DFT results

crystal  symmetry  case  experimental value  functional  remark  result
Al4P3As  Amm2  -  -  GGA-PBEsol  -  computed minimum direct band gap 1.347 eV
Ga-I  -  -  density = 5.907 g/cm³ (orthorhombic, A11), a = 4.523, b = 7.661, c = 4.524 Å (diffraction, on the paper's own axes)  GGA-PBE  -  theoretical density 5.702 g/cm³; average distance from each atom to its closest neighbor 2.535 angstrom; a-axis length 4.574 angstrom; cell length b 7.744 angstrom; c-axis length 4.586 angstrom; min. NN distance for Ga 2.535 angstrom
MgCo5F12  Cmmm  -  -  r²SCAN  -  net magnetization 0.2 μB per atom
InVO4  I4_1/a  +1.5% strain applied along the [110] axis  -  GGA-PBEsol  doubtful  mh* (harmonic average over directions) 1.958 m0
TaNbAs2  R-3m  -  -  LDA  -  N(E) within ~0.2 eV of EF 0.881 states/eV per atom; average Fermi velocity 4.827 10⁵ m/s
ordered Ga0.2Al0.8Sb  Imm2  +2% strain applied along the [010] axis  -  GGA-PBEsol  -  mh* (harmonic average over directions) 0.140 m0; E_strained − E_unstrained 2.709 meV per atom; uniaxial normal stress (compression negative) 1.485 GPa
CoPt  Pm-3m  -  CoPt (P4/mmm): formation enthalpy = -25 kJ/mol (thermochemical compilation)  GGA-PBE  -  formation energy 0.1 eV/atom
ReO2  P4_2/mnm  -  ReO2 (Pbcn): volume = 10.41 Å³/atom (diffraction)  vdW-DF  -  atomic volume 11 Å³ per atom
La2ZnSiO6  P4/mmm  -  -  r2SCAN+rVV10  -  computed electronic band gap 1.0 eV
gamma-P3N5  -  biaxially strained by -2.4% in the (001) plane  P3N5 (amorphous): optical gap = 5.1 eV (film, approximate value)  LDA  -  computed electronic band gap 2.5 eV
ordered W0.5Mo0.5Si2  P2  biaxially strained by -1.5% in the (001) plane  -  r²SCAN  doubtful: so small a gap may close between the k-points  computed electronic band gap 0.1 eV
Co2CS  Pmn21  -1.5% biaxial strain in the (010) plane  -  LDA  -  N(E) within ~0.2 eV of EF 0.727 states/eV per atom
Sn3SSe2  Immm  -  -  LDA  -  G_Hill 35.63 GPa; isotropic Young's modulus in the Voigt–Reuss–Hill (VRH) scheme 89.42 GPa; Poisson's ratio νH in the Hill approximation 0.255; longitudinal sound speed in the polycrystalline material 4.217 km s⁻¹; transverse sound velocity vt of the polycrystalline aggregate 2.419 km s⁻¹; Debye temperature from elastic constants 274.2 K
ordered Sn0.25Ge0.75Se  Pm  biaxially strained by +1.5% in the (001) plane  -  rev-vdW-DF2  -  electron effective mass 0.36 m0
ordered Sn0.125Si0.875C  P3m1  biaxially strained by -0.8% in the (0001) plane  -  r²SCAN  -  a-axis length 3.112 angstrom; c-axis length 20.68 angstrom; theoretical density 3.938 g/cm³; average distance from each atom to its closest neighbor 1.892 angstrom; shortest center-to-vertex distance in the C coordination polyhedron 1.842 angstrom; d_max from C to its first coordination shell 2.034 angstrom
MgCdZn2Te4  Pm  -  -  RPBE+D3  -  atomic volume 32 Å³ per atom
Zr3N  R-3c  -  -  GGA-PBEsol  -  compression modulus 142 GPa
ordered In0.5Ga0.5Se  R3m  -  -  PBE+D3(BJ)  -  compression modulus 29 GPa
HgAgBr2  R3m  -  -  GGA-PBEsol  -  atomic volume 33 Å³ per atom
VReSe4  -  2D sheet, constrained to the VReS4 lattice  -  GGA-PBEsol  -  E_vac − E_VBM 5.0 eV
Fe2Pt3Ni3  Pmmm  -  -  EAM (force field)  without LO-TO splitting  highest optical phonon frequency at Γ 267 1/cm
ordered In0.25Ga0.5Al0.25As  Pm  -  -  HSE06@PBE  -  computed minimum direct band gap 1.289 eV
ordered CdS0.5Se0.25Te0.25  P3m1  -  -  HSE  -  computed electronic band gap 0.5 eV
α-GeTe  -  biaxially strained by -2.4% in the (0001) plane  -  LDA  -  minimum optical phonon frequency ω_min at the Γ point (imaginary modes negative) 108.3 1/cm